DFT results

Crystal, Space group, System, Theory, Remark, Result, measured
SnNiLa₂O₆, P2₁/c, +1.5% (001) biaxial strain, PBE, -, largest local spin magnetic moment μ_spin 1.546 μB; total energy per atom referenced to zero strain 3.823 meV atom⁻¹; mean in-plane stress (negative in compression) 3.057 GPa, -
SnTiPb₂O₆, P4/mmm, 2.5 GPa, PET-OMat-S (machine-learned potential), -, cell volume per atom 13.1 Å3/atom, -
InAlAsSb, R3m, on the lattice of InGaAsSb, LDA, -, second-order elastic constant C44 25.70 GPa; Voigt-Reuss-Hill Poisson ratio ν_VRH 0.284; polycrystalline longitudinal elastic wave velocity vl 4.428 km/s; transverse wave speed cT in a polycrystalline solid 2.434 km/s; θD from elastic constants 266.9 K, -
ordered Hf₁.₅Zr₀.₅NbN₃, P3m1, +2.4% (0001) biaxial strain, PET-OMat-S (machine-learned potential), -, cell volume per atom 11.8 Å3/atom, -
AlNb, Cmmm, -, PET-OMat-S (machine-learned potential), -, incompressibility 147 GPa, -
In₃BAs₄, Pm, +4.5% uniaxial deformation along [010], PET-OMat-S (machine-learned potential), -, total energy per atom referenced to zero strain 9.696 meV atom⁻¹; uniaxial stress (tension positive) 2.735 GPa, -
Cu₂WTi, Pmm2, -, EAM (force field), doubtful: it relaxed to a cell whose proportions differ from the given one's by over 8%, cell volume per atom 15.0 Å3/atom, -
SnTiHf₂S₈, -, "atomically thin sheet, under an in-plane biaxial strain of +3.2%", PBEsol, -, ionization potential (IP) 6.52 eV, -
Ga₄PNSb₂, I4̄, -, PET-OMat-S (machine-learned potential), -, formation energy -0.15 eV atom⁻¹, -
Sn₈Ga₈Co₃Er₄, P4/mmm, -, PBE, 4f levels left out, "computed gap between occupied and unoccupied bands at the sampled k-points (may overestimate the band gap, reported as 0 below 0.1 eV) 0.00 eV", -
RhFeSc, Imma, -, PBE, -, formation energy -0.53 eV atom⁻¹, -
ordered Hf₀.₅Ti₀.₅O₂, P2₁2₁2, -, r²SCAN, -, lattice parameter along the a axis 4.699 Å; lattice parameter b 5.081 Å; lattice parameter c 5.624 Å; D_calc 7.181 g/cm³; average nearest-neighbor distance ⟨dNN⟩ 1.956 Å, Hf0.5Ti0.5O2 (Pbcn): density = 7.21 g/cm³
W₃O₈, Cmmm, +0.75% (001) biaxial strain, PBE, -, d_max from W to its first coordination shell 2.154 Å; strain perpendicular to the (001) plane -0.075 %, -
cubic perovskite silver tantalate, -, -1% (001) biaxial strain, PBEsol, -, D_calc 9.181 g/cm³; average nearest-neighbor distance ⟨dNN⟩ 2.126 Å; shortest center-to-vertex distance in the Ag coordination polyhedron 2.769 Å; d_max from Ag to its first coordination shell 2.789 Å; strain perpendicular to the (001) plane 0.477 %, unstrained AgTaO3 (perovskite type): density = 9.244 g/cm³ (X-ray cell volume)
ordered Ga₀.₇₅Al₀.₂₅N, Amm2, +1% uniaxial deformation along [010], PBEsol, without LO-TO splitting, highest-frequency Γ mode without LO–TO splitting 689 cm⁻¹, -
Ga₃ScO₆, Cm, -, MACE-MPA-0+D3(BJ) (machine-learned potential), -, cell volume per atom 10.7 Å3/atom, -
1T-chromium diselenide, -, "+3% [112̄0] uniaxial strain, lateral dimensions fixed", rVV10, -, density of states within about 0.2 eV of the Fermi energy 0.624 states/eV per atom; mean carrier speed at the Fermi energy 3.590 10⁵ m/s; spin polarization near the Fermi level 65.04 %; largest local spin magnetic moment μ_spin 2.455 μB; total energy per atom referenced to zero strain 5.754 meV atom⁻¹; uniaxial stress (tension positive) 2.845 GPa, -
ordered InTe₀.₂₅Se₀.₅S₀.₂₅, P3m1, -, MACE-MPA-0+D3(BJ) (machine-learned potential), -, incompressibility 25 GPa, -
ordered AlP₀.₅As₀.₅, R3m, -, PET-OMat-S (machine-learned potential), -, polycrystalline shear modulus in the Voigt-Reuss-Hill approximation 42.63 GPa; Hill-averaged Young's modulus 107.2 GPa; second-order elastic constant C11 138.1 GPa; second-order elastic constant C12 45.36 GPa; second-order elastic constant C13 37.16 GPa; second-order elastic constant C33 147.5 GPa, -
BaSrTiSnO6, Pmmm, -, rigid-ion Morse (force field), without LO-TO splitting, highest-frequency Γ mode without LO–TO splitting 751 cm⁻¹, -
Cu6Hg3As4S12, R3, "+1.5% uniaxial strain along [0001], other dimensions held", PBE, -, average nearest-neighbor distance ⟨dNN⟩ 2.350 Å; shortest center-to-vertex distance in the S coordination polyhedron 2.301 Å; d_max from S to its first coordination shell 2.632 Å, -
NaSnClBr2, P4/mmm, -, PBE, -, CBM effective mass 0.11 m0, -
NaMgLaMoO6, F-43m, -, PBE, -, D_calc 5.149 g/cm³; average nearest-neighbor distance ⟨dNN⟩ 2.099 Å; lattice parameter along the a axis 7.872 Å; average Na-site bond length (12 nearest neighbors) 2.784 Å, -
GaInNAs, Pmm2, -, r2SCAN+rVV10, -, density of states within about 0.2 eV of the Fermi energy 0.220 states/eV per atom; mean carrier speed at the Fermi energy 5.154 10⁵ m/s, -
CoCu, P-6m2, +0.75% biaxial strain in the (10-10) plane, LDA, -, cell volume per atom 10.6 Å3/atom, -
molybdenum sulfide selenide, P3̄m1, -1.6% (0001) biaxial strain, GFN1-xTB (tight binding), doubtful: it relaxed to a cell whose proportions differ from the given one's by over 8%, CBM effective mass 0.82 m0, -
Sn₂Si₄CGe₅, Cm, 6 GPa, PBE, -, density of states within about 0.4 eV of the Fermi energy 0.134 states/eV per atom, -
Sr₄As₂O, I4/mmm, -, SevenNet-0 (machine-learned potential), -, formation energy -1.63 eV atom⁻¹, -
strontium magnesium fluoride, P4/mmm, -, PBE, -, cell volume per atom 13.5 Å3/atom, "SrMgF4 (P21): volume = 13.31 Å³/atom (298 K, diffraction)"
V₂TlLi₃O₆, Pc, -, PBE+U, -, largest local spin magnetic moment μ_spin 1.050 μB, -
barium peroxide, Cmcm, -, PBEsol, -, cell volume per atom 20.6 Å3/atom, BaO2 (I4/mmm): volume = 16.33 Å³/atom (diffraction)
magnesium oxide, Fm3̄m, -, r²SCAN, -, hole effective mass mh* harmonically averaged over directions 0.895 m0, -